compound; space group; system; measured; method; mean atomic volume [Å³/atom]
Ge5OSe4; I4/mmm, No. 139; -; -; SevenNet-l3i5 (machine-learned potential); 21.7
rutile SnO2; -; -; volume = 11.92 Å³/atom (diffraction); PBEsol; 12.2
GeGa2Te4; R-3m, No. 166; at p = 3 GPa; -; r2SCAN+D3(BJ); 25.1
Hg3Cd3SeTe5; P3m1; -; -; LDA; 32.8
Ta3W2C5 (tantalum tungsten carbide); I4/mmm, No. 139; at p = 2 GPa; -; PBE; 10.9
GeSiC2; P-6m2, No. 187; at p = 2 GPa; -; rev-vdW-DF2; 14.2
B2 IrAl; Pm-3m, No. 221; -; -; r2SCAN; 13.4
BaTaO3 (barium tantalum oxide); Pm-3m, No. 221; (111) plane strained biaxially by -2%; -; r2SCAN+rVV10; 13.4
AgIn intermetallic; P-6m2, No. 187; (0001) plane strained biaxially by +3%; -; PBE; 22.2
TaTi3Si4 (tantalum titanium silicide); Pmmm, No. 47; -; -; PET-OMat-S (machine-learned potential); 15.0
Cs4RhCuC4; P-3m1; -; -; PBEsol; 27.6
Gd2Pt2Cd intermetallic; P4/mbm, No. 127; -; -; PBE+U; 23.0
γ-GaSe; R3m, No. 160; -; GaSe (P63/mmc): volume = 24.13 Å³/atom (diffraction); PBE+D3(BJ); 24.5
SrHfNi4Si4 (strontium hafnium nickel silicide); C2/m, No. 12; (010) plane strained biaxially by -3%; -; PBEsol; 13.9
Pb2BiTaO6; R-3; -; -; r2SCAN; 15.1
rutile TiO2; -; (001) plane strained biaxially by +0.75%; unstrained TiO2 (P42/mnm): volume = 10.41 Å³/atom (diffraction); LDA; 10.1